First-principles data

## tetragonal Rb3Mn2Br7 in I4/mmm
r2SCAN with spin-orbit coupling in second variation results
orbital contribution μ_L to the moment of the most magnetic atom in r²SCAN: 0.008 Bohr magnetons

## tetragonal Ba2ClF3 in P4/nmm
PBEsol, fully quasi-harmonic results
mean linear thermal expansion coefficient at 300 K (full QHA, PBEsol): 24.3 ×10⁻⁶ K⁻¹

## rhombohedral PbZr2SnO6 in R3m
r2SCANh results
magnetic moment per atom: 0.00 μ_B/atom

## Gd2S3 in P-4m2
DFT (PBE) results
calculated minimum vertical gap between the valence and conduction bands: 0.75 eV

## RbLi4Br5 in I-4
r2SCAN+rVV10 results
cell volume per atom: 28.2 Å^3/atom

## orthorhombic K2PdTe2 in Cmc2_1
HSE06 hybrid DFT results
calculated minimum vertical gap between the valence and conduction bands: 1.90 eV

## orthorhombic LuTiTaO6 in Pna2_1
r2SCAN meta-GGA results
mass per unit volume: 8.04 g cm⁻³
energy relative to competing phases: -4 meV/atom
crystal binding energy relative to isolated atoms: 7.24 eV/atom

## KAgBi2O4 in C2
r2SCAN meta-GGA results
calculated bandgap: 1.51 eV

## cubic KRuO3 in Fd-3m
r2SCAN meta-GGA results
calculated minimum vertical gap between the valence and conduction bands: 0.64 eV

## hexagonal As2S3 (diarsenic trisulfide) in P6_3cm
vdW-DF-cx results
magnetic moment per atom: 0.00 μ_B/atom

## orthorhombic MnI2·2H2O in Pmm2
r2SCAN+rVV10 results
maximum local magnetic moment: 3.95 Bohr magnetons
magnetization: 0.00 T
ferromagnetic stabilization energy relative to the lowest competing magnetic order: -68 meV per magnetic atom

## orthorhombic KCrBr3 in Pnma
r2SCAN meta-GGA results
mass per unit volume: 3.82 g cm⁻³
energy relative to competing phases: 9 meV/atom
crystal binding energy relative to isolated atoms: 3.06 eV/atom

## SrPa2O6 in Cmmm
DD-r2SCANH with spin-orbit coupling results
difference between the lowest direct and fundamental band gaps (E_dir − E_g) in DD-r2SCANH: 0.02 eV

## IrPtCu2 in P4/mmm
DFT (PBE) results
magnetic moment per atom: 0.00 μ_B/atom

## tetragonal SrCaZnIn7 in P4mm
r2SCAN meta-GGA results
formation enthalpy: -0.36 eV/atom

## triclinic Sr2CoOsO6 in P-1
r2SCAN+U results
mass per unit volume: 7.03 g cm⁻³
energy relative to competing phases: -42 meV/atom
DOS at E_F: 0.15 per eV per atom

## orthorhombic La2CuSbS5 in Ima2
HSE06 hybrid DFT results
calculated minimum vertical gap between the valence and conduction bands: 2.50 eV
observed: band gap = 2.06 eV

## tetragonal BaZn2P2 in I4/mmm
LAK results
mass per unit volume: 4.95 g cm⁻³
energy relative to competing phases: 18 meV/atom

## orthorhombic NaCdF3 in Pna2_1
r2SCAN meta-GGA results
formation enthalpy: -2.66 eV/atom

## monoclinic CsMoP2S7 in C2
r2SCAN meta-GGA results
cell volume per atom: 26.9 Å^3/atom

## A15 vanadium-gallium
DFT (PBE) results
modulus of rigidity: 20 GPa
Young modulus: 59 GPa

## monoclinic Ag2ZrF8 in C2/m
r2SCAN meta-GGA results
formation enthalpy: -2.50 eV/atom

## monoclinic BaWO4 (barium tungsten oxide) in P2_1
PBE0 results
magnetic moment per atom: 0.00 μ_B/atom

## orthorhombic K2CuNbSe4 in Fddd
r2SCAN+rVV10 results
formation enthalpy: -1.09 eV/atom